Calculations on the (11-20) surface of trigonal GaHSiSr (space group P3m1) (t_film = 4.2 Å) with HSE06@PBE yield a valence band maximum below the vacuum level of 4.1 eV.
With r2SCAN+D4, we obtain for a (100)-cut slab of ordered AlP0.6As0.4 (around 8 Å thick, {110} surface in the parent cubic setting, substitutional Sb on the outermost As sites) a valence band maximum below the vacuum level of 5.7 eV.
With MS2, we obtain for the (110) surface of antifluorite lithium selenide (space group Fm-3m) (t_film = 12.8 Å) a valence band maximum below the vacuum level of 5.4 eV.
With DFT (PBE), we obtain for the (100) surface of orthorhombic zinc silicon nitride (t_film = 7.9 Å) a valence band maximum below the vacuum level of 5.6 eV.
With DFT (PBEsol), we obtain for the (010) surface of monoclinic ordered Hf0.5Zr0.5O2 (space group P2_1/m) (t_film = 7.1 Å) a valence band maximum below the vacuum level of 5.9 eV.
With HSE06@PBE, we obtain for the (100) surface of ferroelectric orthorhombic zirconia (t_film = 10.6 Å) a valence band maximum below the vacuum level of 8.3 eV.
With optB86b-vdW, we obtain for a (11-20)-cut slab of LiGaTe2 (lithium gallium telluride) (approximately 11 Å thick, indexed in the unit cell of the ordered structure) a valence band maximum below the vacuum level of 5.3 eV.
Calculations on the (10-10) surface of hexagonal-diamond germanium (space group P6_3/mmc) (10.4 Å thick hydrogen-passivated film) with DFT-LDA yield a valence band maximum below the vacuum level of 4.4 eV.
With WC, we obtain for the (110) surface of rock-salt PbSe (space group Fm-3m) (8.8 Å film) a valence band maximum below the vacuum level of 4.6 eV.
With DFT (PBEsol), we obtain for the (010) surface of monoclinic Al2As5BIn2 (space group Cm) (t_film = 7.9 Å) a valence band maximum below the vacuum level of 5.2 eV.
Calculations on the (001) surface of tetragonal InN2Y (space group I4_1/amd) (t_film = 4.6 Å) with LAK yield a valence band maximum below the vacuum level of 3.7 eV.
With revPBE, we obtain for the (11-20) surface of rhombohedral CSc2Se (space group R-3m) (t_film = 7.0 Å) a valence band maximum below the vacuum level of 3.7 eV.
Calculations on the (100) surface of tetragonal SnO2 (tin dioxide) (space group P4_2/nmc) (t_film = 10.8 Å) with DFT-LDA yield a valence band maximum below the vacuum level of 7.0 eV. Measurements on SnO2 (P42/mnm) find an ionisation energy of 7.9 eV.
With HSE06 hybrid DFT, we obtain for the (110) surface of tetragonal ordered Mg0.5Zn0.5O (space group P4/mmm) (t_film = 12.7 Å) a valence band maximum below the vacuum level of 5.5 eV.
With HSE06 hybrid DFT, we obtain for a sheet of BiSbSeTe2 (space group R3m) (3 layers) (remark: doubtful) a valence band maximum below the vacuum level of 4.4 eV.
Calculations on the (11-20) surface of trigonal GeSi2 (space group P3m1) (3.9 Å thick hydrogen-passivated film) with DFT-LDA yield a valence band maximum below the vacuum level of 4.9 eV.
Calculations on a (001)-cut slab of AlN (aluminum nitride) (approximately 10 Å thick, with In on the outermost Al sites) with r2SCAN+rVV10 yield a valence band maximum below the vacuum level of 2.0 eV.
With HSE06@PBE, we obtain for the (100) surface of tetragonal Al2As3Ga (space group I-4m2) (t_film = 8.1 Å) a valence band maximum below the vacuum level of 5.6 eV.
Calculations on the (100) surface of rutile TiO2 (space group P42/mnm) (4.6 Å film) with DFT (PBE) yield a valence band maximum below the vacuum level of 8.0 eV. Experiment gives TiO2 (P42/mnm) an ionisation energy of 8 eV ((110) face).
Calculations on the (110) surface of orthorhombic S4SnTi (space group Imma) (t_film = 7.5 Å) with revTPSS yield a valence band maximum below the vacuum level of 6.1 eV.
Calculations on the (110) surface of tetragonal NNbO (space group I4_1md) (t_film = 5.6 Å) with HSE06@PBE yield a valence band maximum below the vacuum level of 7.2 eV.
With DFT (PBEsol), we obtain for a neutral vacant S site (next to 2 Hf and 1 Sn) in a sheet of Hf3S6Se2Sn (calculated in a cell of 36 atoms) a valence band maximum below the vacuum level of 5.8 eV.
Calculations on the (11-20) surface of trigonal Ba2CaF6 (space group P-3m1) (t_film = 8.5 Å) with WC yield a valence band maximum below the vacuum level of 6.2 eV.
With DFT (PBE), we obtain for the (11-20) surface of Cd3HgZnTe5 (space group R3m) (6.9 Å film) a valence band maximum below the vacuum level of 5.2 eV.
Calculations on the (110) surface of zinc-blende ZnS (space group F-43m) (3.8 Å film) with WC yield a valence band maximum below the vacuum level of 6.2 eV. Experiment gives it an ionisation energy of 7.5 eV ((110) face, photoemission).
Calculations on the (001) surface of stishovite (silica) (t_film = 4.0 Å) with PW91 yield a valence band maximum below the vacuum level of 6.9 eV. Experiment gives SiO2 (amorphous) an ionisation energy of 9.4 eV.
Calculations on the (11-20) surface of rhombohedral ordered Sn0.25Si0.75 (space group R3m) (10.2 Å thick hydrogen-passivated film) with r2SCAN meta-GGA yield a valence band maximum below the vacuum level of 4.7 eV.
Calculations on a 2D form of GeTe (germanium telluride) with HSE06 hybrid DFT yield a valence band maximum below the vacuum level of 4.2 eV.
With BLYP, we obtain for the (11-20) surface of trigonal Pb3S2Se (space group P-3m1) (t_film = 4.2 Å) a valence band maximum below the vacuum level of 4.5 eV.
With DFT (PBEsol), we obtain for the (10-10) surface of wurtzite gallium nitride (space group P6_3mc) (t_film = 8.3 Å) a valence band maximum below the vacuum level of 5.7 eV. In experiments on GaN (P63mc), the ionisation energy is 7.5 eV (p-type; sum of electron affinity and band gap).
With LAK, we obtain for the (010) surface of orthorhombic AlInN3Sc (space group Imm2) (t_film = 8.9 Å) a valence band maximum below the vacuum level of 4.5 eV.
Calculations on the (11-20) surface of rhombohedral ordered Ga0.25Al0.75As0.25Sb0.75 (space group R3m) (t_film = 4.3 Å) with r2SCAN+rVV10 yield a valence band maximum below the vacuum level of 5.4 eV.